Calculations on Zr3ZnIn [P21/m] with r2SCAN yield a reflectance (450 nm) of 50 %, a reflectance (550 nm) of 52 %, a reflectance (633 nm) of 53 % and a reflectance (650 nm) of 53 %.

Calculations on TiIrO4 [Pc] with r2SCAN yield a bulk modulus of 257 GPa.

With r2SCAN+rVV10, we obtain for GeKSe₃ [P-1, No. 2] a distance to the next valence band of 0.23 eV.

With r2SCAN + SOC, we obtain for Br₅ClGeRb₂ [I4mm, No. 107] a r2SCAN gap with the coupling of 0.96 eV.

With r2SCAN, we obtain for GaNbRu₂ [P4/mmm, No. 123] a mean Bader charge (Ru) of -0.86 e, a mean Bader charge (Nb) of 1.31 e and a mean Bader charge (Ga) of 0.40 e.

Calculations on N₃Ti₄ [C2/m, No. 12] with r2SCAN yield a colour CIELAB (L*) of 78, a colour CIELAB (a*) of -1, a colour CIELAB (b*) of 4 and a colour CIELAB (C*) of 4.

With r2SCAN+rVV10, we obtain for C16H10CoN12 [C2/m] a calculated band gap of 1.53 eV.

Calculations on AsCaFrO₄ [P2₁/m, No. 11] with r2SCAN + SOC yield a valence spin splitting of 0.00 meV, a valence spin splitting coefficient α of 0.00 eV Å, a conduction spin splitting of 0.00 meV and a conduction spin splitting coefficient α of 0.00 eV Å.

Calculations on BaH₈Na₂Ni [P-3m1, No. 164] with r2SCAN yield a hole mass (in the ab plane) of 0.50 m_e and a hole mass (along c) of 7.6 m_e.

With r2SCAN+rVV10, we obtain for C13H15N3O2S [P-1] an electron mass (at 16° from [110]) of 8.7 m_e, an electron mass (at 19° from c) of 28 m_e and an electron mass (at 30° from a) of 40 m_e.

With r2SCAN+U, we obtain for CsF₈NpRb₂ [I-4m2, No. 119] an electrons per atom (filled shells, Np 5f) of 3.3, a band centre from the valence band top (filled shells, Np 5f) of -1.33 eV, an electrons per atom (filled shells, F 2p) of 5.5 and a band centre from the valence band top (filled shells, F 2p) of -2.22 eV.

Calculations on FeRh3Ga2 [P4/mmm] with r2SCAN yield a states at the Fermi level per eV per atom of its element (Fe 3d) of 0.72, a states at the Fermi level per eV per atom of its element (Rh 4d) of 0.37, a states at the Fermi level per eV per atom of its element (Ga 4s) of 0.016 and a states at the Fermi level per eV per atom of its element (Ga 4p) of 0.11.

With r2SCAN+U+rVV10, we obtain for FeHgO₃ [P2₁/m, No. 11] a mean Bader charge (Hg) of 1.21 e, a mean Bader charge (Fe) of 1.89 e and a mean Bader charge (O) of -1.03 e.

With r2SCAN, we obtain for InLaSn₂ [P4/mmm, No. 123] an electrons per atom (filled shells, In 5p) of 1.7, a band centre from the Fermi level (filled shells, In 5p) of -2.95 eV, an electrons per atom (filled shells, Sn 5s) of 1.5, a band centre from the Fermi level (filled shells, Sn 5s) of -6.98 eV, an electrons per atom (filled shells, Sn 5p) of 2.4 and a band centre from the Fermi level (filled shells, Sn 5p) of -2.54 eV.

With r2SCAN, we obtain for Li4P2O7 [P21/c] an electron mass (along b) of 0.57 m_e, an electron mass (at 11° from the normal to the bc plane) of 0.63 m_e and an electron mass (at 11° from c) of 0.64 m_e.

Calculations on FeSc₅Zn₄ [P4/mmm, No. 123] with r2SCAN yield an electrons per atom (filled shells, Sc 3d) of 2.1, a band centre from the Fermi level (filled shells, Sc 3d) of -1.52 eV, an electrons per atom (filled shells, Fe 3d) of 6.8, a band centre from the Fermi level (filled shells, Fe 3d) of -1.96 eV, an electrons per atom (filled shells, Zn 3d) of 9.9 and a band centre from the Fermi level (filled shells, Zn 3d) of -7.23 eV.

Calculations on Pd₂Zn₃ [R-3m, No. 166] with r2SCAN yield an energy of formation of -0.47 eV per atom.

Calculations on Cu₄MnZn [C2/m, No. 12] with r2SCAN yield a field gradient Vzz (Mn) of 1.94 ×10²¹ V/m², a field gradient's asymmetry (Mn) of 0.40, a quadrupole coupling size (Mn) of 15.5 MHz, a highest NQR line (Mn) of 4.51 MHz, a field gradient Vzz (Zn) of -0.90 ×10²¹ V/m² and a field gradient's asymmetry (Zn) of 0.47.

With r2SCAN, we obtain for Ca₂In₃Sn₄ [C2/m, No. 12] an electrons per atom (filled shells, Sn 5p) of 2.8 and a band centre from the Fermi level (filled shells, Sn 5p) of -2.64 eV.

With r2SCAN, we obtain for AlLaMg₂ [Cmcm, No. 63] an electrons per atom (filled shells, La 5d) of 2.6, a band centre from the Fermi level (filled shells, La 5d) of -1.60 eV, an electrons per atom (filled shells, La 4f) of 0.1, a band centre from the Fermi level (filled shells, La 4f) of -1.12 eV, an electrons per atom (filled shells, Al 3p) of 3.1 and a band centre from the Fermi level (filled shells, Al 3p) of -1.79 eV.

Calculations on PdSSc₃ [Cmcm, No. 63] with r2SCAN yield a states at the Fermi level of 0.63 per eV per atom.

With r2SCAN, we obtain for SrNbO2N [I4cm] a r2SCAN gap without the coupling of 1.77 eV. Measurements on SrNbO2N (perovskite, I4/mcm) find a band gap of 1.8 eV (powder, UV-vis diffuse reflectance spectroscopy).

Calculations on the 99Ru Mössbauer spectrum of Remeika phase La₃Ru₄Sn₁₃ with r2SCAN yield an isomer shift against Ru metal (Ru) of -0.55 mm/s, a quadrupole coupling (Ru) of 0.20 mm/s, a field gradient Vzz (Ru) of 2.59 ×10²¹ V/m² and a field gradient's asymmetry (Ru) of 0.00.

Calculations on IrPtSc₂ [P4/mmm, No. 123] with r2SCAN yield a unscreened plasma energy of free electrons of 6.48 eV, a least unscreened plasma energy over polarisations of 5.31 eV, a lowest plasmon of 12.16 eV, a plasmonic quality −ε1/ε2 at 633 nm of 0.73, a sunlight absorbed by an opaque piece of 36 % and a daylight through a 10 nm film of 48 %.